RuCuO4, (010) slab, thickness ≈ 9 Å, indexed as {100} in the underlying tetragonal cell by SCAN+rVV10 => near-Fermi-level density of states (DOS, window half-width ≈ 0.2 eV) 0.522 states/eV per atom
orthorhombic BaCu2HfSe4(100) (I222), slab thickness = 12.6 Å by r2SCAN => surface energy γ 0.4 J m-2
CdSnSCl2 (Cmcm) by LDA => bulk elastic modulus 42 GPa
tetragonal CaCo2Sb2 (I4/mmm) by r2SCAN => a 4.303 Å, lattice parameter c 10.81 Å, density 6.662 g/cm^3, average distance from each atom to its closest neighbor 2.656 Å, shortest interatomic distance 2.474 Å
cubic Nb6CoRh (Pm-3) by PBEsol => near-Fermi-level density of states (DOS, window half-width ≈ 0.4 eV) 0.976 states/eV per atom, VRH shear modulus G 90.68 GPa, Young's modulus (Voigt–Reuss–Hill average) 238.3 GPa, highest zone-center phonon frequency of the computed cell 307.5 cm^-1, Nb3Rh–Nb3Co mixing energy (Pm-3n endmembers as reference) 3.811 meV/atom, Poisson's ratio (Hill) 0.314
FeZrF6 (Fm-3m), O substituting for F, 4.17% O by r2SCAN => a 8.086 Å, average nearest-neighbor distance at the 2-coordinate dopant site 1.890 Å, change in average atomic volume -0.849 %
tetragonal Rh3Pt5 (I4/mmm), neutral Pt vacancy (next to 6 Pt and 6 Rh), 32 atoms/cell by HSE06 => near-Fermi-level density of states (DOS, window half-width ≈ 0.4 eV) 1.072 states/eV per atom
orthorhombic iron(II,III) oxide (Fe3O4) (Amm2), Sc on the Fe site (site 1 of 2), on 1 of 18 sublattice sites by r2SCAN => energy of substitution -5.9 eV
tetragonal Mg6CuGaO8 (P4/mmm), neutral O vacancy (next to 2 Cu and 4 Mg), 32 atoms/cell by r2SCAN => near-Fermi-level density of states (DOS, window half-width ≈ 0.4 eV) 0.001 states/eV per atom
monoclinic MoGaO3 (C2/c) by HSE06 (remark: not the ground state) => largest local spin magnetic moment μ_spin 2.517 μB
orthorhombic ordered Hf0.75Zr0.25Ru (Pmmm), neutral Ru vacancy (next to 6 Hf and 2 Zr), 32-atom cell, μ_i = μ_i(pure element) by OFR2 (remark: doubtful: it includes the strain energy of another functional's geometry) => formation enthalpy 2.3 eV
orthorhombic Ba2ZnBi2 (Cmc21) by MACE-MPA-0 (machine-learned potential) => V/N 40 Å³ per atom [expt.: Ba2ZnBi2 (Ibam): volume = 36.96 Å³/atom (200 K, diffraction)]
hexagonal manganese(II) bromide (MnBr2) (P63mc) by EV93 => largest local spin magnetic moment μ_spin 4.466 μB [expt.: MnBr2 (CdI2 type, P-3m1): ordered moment = 5 μB (for Mn)]
monoclinic MoReS3Te (Pm) by r2SCAN => near-Fermi-level density of states (DOS, window half-width ≈ 0.4 eV) 0.409 states/eV per atom
BiInSe3 (Pnma), (010) surface, 8.2 Å film by r2SCAN => ionization potential 6.0 eV
monoclinic PdSiS3 (C2/m) by r²SCAN+rVV10 => computed band gap 1.3 eV